Calculated properties

Compound, Symmetry, Case, observed, Method, Remark, Result
NbAl5, P6322, -, -, PBEsol+SOC, -, N(E) within ~0.4 eV of E_F 0.573 states/eV per atom
Y2PtCuAl4, Amm2, on the lattice of Sc2PtCuAl4, -, optB86b-vdW, -, N(E) within ~0.2 eV of E_F 0.281 states/eV per atom
Ca2SnGeCl8, #2, -, -, LDA, -, V/N 25.3 Å³/atom
CaAuInGa, #12, at p = 1.5 GPa, -, HSE06, -, calculated energy gap 0.00 eV
Ba2Ga3Si, #191, "under biaxial strain of -3% in the (11-20) plane, other dimensions fixed", -, LDA, -, N(E) within ~0.4 eV of E_F 0.489 states/eV per atom
MnTiF6, Fm-3m, -, -, PBEsol+U, -, maximum site-projected spin moment 4.249 Bohr magnetons
Cs2KOBr, #123, -, -, SevenNet-l3i5 (machine-learned potential), -, V/N 37.3 Å³/atom
Ta6AlSi, #200, -, -, BEEF-vdW, -, heat of formation -0.17 eV/atom
La2Ag2ZnHgGa4, #21, -, -, HSE06, -, V/N 21.2 Å³/atom
CdHg2SeTe2, I-4m2, -, -, HSEsol, -, calculated energy gap 0.21 eV
MgCd2Zn5Se8, #156, -, -, r2SCAN, -, calculated minimum vertical band gap 1.506 eV
WC-type niobium mononitride, #187, -, "NbN (phase not stated): band gap = 0 eV (a metal, no gap)", LAK, -, calculated energy gap 0.00 eV
NiHf, P21/m, -, NiHf (Cmcm): formation enthalpy = -96.7 kJ/mol (by direct synthesis calorimetry), r2SCAN, -, heat of formation -0.50 eV/atom
RhIrAl2, #225, -, -, LDA, without LO-TO splitting, highest phonon wavenumber at q = 0 (without LO–TO splitting) 348 cm⁻¹
Cu2SnSiO6, #25, strained +0.75% in shear between [100] and [010], -, N12, not the ground state, net magnetic moment μ 0.20 μ_B/atom
Sn3Ge4C, #156, "under uniaxial strain of +2% in the [0001] direction, other dimensions fixed", -, r2SCAN, -, nearest-neighbor distance averaged over all atoms 2.400 Å; d_min(C–first shell) 2.028 Å; maximum first-shell bond length around carbon 2.028 Å
strontium zinc oxide (SrZnO2), #63, -, -, r²SCAN+rVV10, -, heat of formation -2.37 eV/atom
WHfMoO6, #149, -, -, PET-OMat-S (machine-learned potential), -, C44 123.4 GPa; Poisson's ratio (Hill) 0.315; polycrystalline longitudinal sound velocity 6.190 km s⁻¹; polycrystalline transverse sound velocity 3.215 km s⁻¹; elastic Debye temperature θ_D 466.2 K
Rb2CdZnSb2, P-6m2, -, -, PET-MAD-S 1.6+D3(BJ) (machine-learned potential), -, VRH shear modulus G 18.92 GPa; VRH-averaged elastic modulus E 46.04 GPa; C11 75.98 GPa; C12 23.83 GPa; C13 10.70 GPa; C33 30.42 GPa
Ba2ZnCd3Al2Si2, #5, -, -, PBEsol, -, N(E) within ~0.4 eV of E_F 0.305 states/eV per atom; VRH shear modulus G 40.17 GPa; VRH-averaged elastic modulus E 97.61 GPa; highest Γ-point phonon frequency of the simulation cell 345.9 cm⁻¹; Poisson's ratio (Hill) 0.215; polycrystalline longitudinal sound velocity 4.404 km s⁻¹
Na2InGaTe4, #121, -, -, PBEsol, -, calculated minimum vertical band gap 0.569 eV
Ti2S4Br3Cl, P1, -, -, r²SCAN+D3(BJ), -, calculated energy gap 1.03 eV
AgTaPt2, Pmm2, -, -, PET-OMAD-S (machine-learned potential), -, V/N 15.8 Å³/atom
MgYScNi2, #119, -, -, PBEsol, -, C33 140.7 GPa; C44 2.44 GPa; Poisson's ratio (Hill) 0.437